Computed values

DFT (r2SCAN) gives Ba2SrTaO5(OH) (P1) a heat of formation of -2.9 eV per atom.
r2SCAN+rVV10 gives orthorhombic KCl3 (Pnma) a volume of 26 Å^3/atom.
hybrid DFT (HSE06) predicts that monoclinic CsLiHfZrS5 (Cm) has a calculated minimum vertical gap between the valence and conduction bands of 2.70 eV and a calculated band gap with SOC of 2.47 eV.
r2SCAN+rVV10 predicts that cubic Pb (Fm-3m) has a volume of 30 Å^3/atom. In experiments on Pb (Fm-3m), the volume is 30.33 Å³/atom (diffraction).
DFT (r2SCAN) predicts that Cs2BeTiO4 (F-43m) has a calculated density of 4.92 g/cm³ and an atomisation energy per atom of 5.32 eV per atom.
r2SCAN+rVV10 predicts that monoclinic P2Se2S (C2) has a low-frequency dielectric constant of 8.
vdW-DF3-opt2 gives NbTeSe (C2/m) a calculated band gap of 0.0 eV.
hybrid DFT (HSE06) predicts that hexagonal WO3 (P6mm) has a calculated minimum vertical gap between the valence and conduction bands of 4.22 eV. In the lab, WO3 (P21/c) shows a smallest direct gap of 3.5 eV (direct optical gap, photoelectrochemical).
DFT (r2SCAN) gives monoclinic NbOBr2 (C2) a heat of formation of -1.8 eV per atom.
DFT (r2SCAN) gives tetragonal Th3Ru (I-42m) a volume of 27 Å^3/atom.
DFT (r2SCAN) gives SrAgCl (P4/nmm) a transparency bandwidth above the lowest plasmon energy of 0.49 eV, a width of the energy window where the principal components of Re ε differ in sign of 1.84 eV, a CIELAB chroma of 10, a lightness index L* of 77, a CIELAB a* of -5 and a b* value of 9.
hybrid DFT (HSE06) predicts that cubic Li2AgSb (F-43m) has a calculated minimum vertical gap between the valence and conduction bands of 0.84 eV.